We ran PBE+D3(BJ) on ordered MoSe0.5Te1.5 [Pm] and found that its volume is 23 Å³ per atom.
When FeNi3 [Fm-3m] is calculated with WC (remark: doubtful: it includes the strain energy of another functional's geometry), the energy of mixing from Fe and Ni in the Im-3m structure is -41.84 meV/atom.
When Bi substituting for Se (next to 3 W) in WMoSe2S2 [P3m1] (1 in 8) is calculated with DFT (PBE) (remark: doubtful: it includes the strain energy of another functional's geometry), the substitution energy is 2.5 eV.
We ran DFT (PBEsol) on Y2TaNbO7N [P1] (large pair separation) and found that its net spin moment of the cell is 2 μB, its largest spin moment on one atom is 0.539 μB and its interaction energy of the pair (negative for attraction) is -0.109 eV.
When a (11-20) slab of ordered InP0.5Sb0.5 [R-3m] (7.9 Å thick film) is calculated with RPBE+D3 (remark: doubtful), the density of states within about 0.2 eV of the Fermi level is 0.483 states/eV per atom.
We ran DFT (PBEsol) on a neutral Zn vacancy in Be3ZnO4 [I-42m] (under +0.5% of biaxial strain in the (001) plane, 32-atom cell, from the pure elements) and found that its defect formation energy is 5.1 eV.
When a sheet of WSSe [R3m] (1 layer) is calculated with PBE+D3(BJ), the mean distance to the nearest neighbour is 2.456 Å, the height between the outermost atoms is 3.264 Å and the lattice constant a is 3.222 Å.
We ran HSEsol on a (110) slab of MgCdZn2O4 [Amm2] (7.7 Å thick film) and found that its electron affinity is 4.3 eV.
We ran DFT (PBE) on a (100) slab of monoclinic GaAlO3 [C2/m] (11.7 Å thick film) and found that its electron affinity is 3.7 eV.
When a (110) slab of RuNi [P4/mmm] (9.1 Å thick film) is calculated with DFT (PBEsol), the density of states within about 0.2 eV of the Fermi level is 1.505 states/eV per atom.
When a (0001) slab of MgAl2 [P-3m1] (21.5 Å thick film) is calculated with DFT (LDA) (remark: doubtful: it includes the strain energy of another functional's geometry), the surface energy is 1.1 J/m².
We ran DFT (r2SCAN) on WMnCo2P2 [Pmn21] and found that its net moment is 0.7 μB per atom.
When a tantalum-for-titanium substitution in TiNbSi4 [C2] (substituted fraction x = 1/5) is calculated with DFT (PBEsol), the lattice constant a is 3.527 Å, the lattice constant b is 13.68 Å, the lattice constant c is 3.573 Å, the mean distance from the doped site to its 10 nearest neighbours is 2.669 Å and the change in volume per atom is 0.707 %.
When N substituting for O (site 6 of 8) in Zr2TiGeO8 [Cm] (12.5% N) is calculated with DFT (PBE), the net spin moment of the cell is 1 μB and the largest spin moment on one atom is 0.761 μB.
When Al3P2As [Pmn21] is calculated with DFT (PBE) (remark: doubtful), the mean electron mass is 0.33 electron masses.
When ZrS2 [Pnma] is calculated with r²SCAN+D3(BJ)-ATM, the volume is 18 Å³ per atom.
When a neutral Li interstitial in Sn3SiO8 [Cmmm] (24-atom cell, from the pure elements) is calculated with DFT (PBEsol), the defect formation energy is -0.7 eV.
When a nickel-for-lithium substitution in LiSrTiH6 [F-43m] (substituted fraction x = 1/4) is calculated with HSEsol, the theoretical gap between filled and empty levels is 0.000 eV.
We ran HSE06@PBE on a (111) slab of vacancy-ordered double perovskite Cs2SnCl6 (12.4 Å thick film) and found that its electron affinity is 3.6 eV.
When Al10As2Sb3P5 [Pm] is calculated with DFT (PBE), the hole mass (harmonic mean over directions) is 0.294 m_e.
We ran DFT (PBE) on cubic Sr2NiWO6 [Fm-3m] and found that its largest spin moment on one atom is 1.651 μB. In the lab, Sr2NiWO6 (I4/m) shows an ordered moment of 1.9 μB (for Ni, give or take 0.2, at 1.5 K, by neutron diffraction, on a powder).
We ran PET-OMat-S (machine-learned potential) on In4SbAs3 [P-43m] and found that its volume is 31 Å³ per atom.
When rutile IrO2 is calculated with DFT (PBE), the volume is 11 Å³ per atom. When it is measured, the volume is 10.68 Å³/atom (diffraction).
When NiAs-type SnCu [P63/mmc] is calculated with DFT (PBEsol), the volume is 18 Å³ per atom. Experiment gives it a volume of 19.33 Å³/atom (diffraction).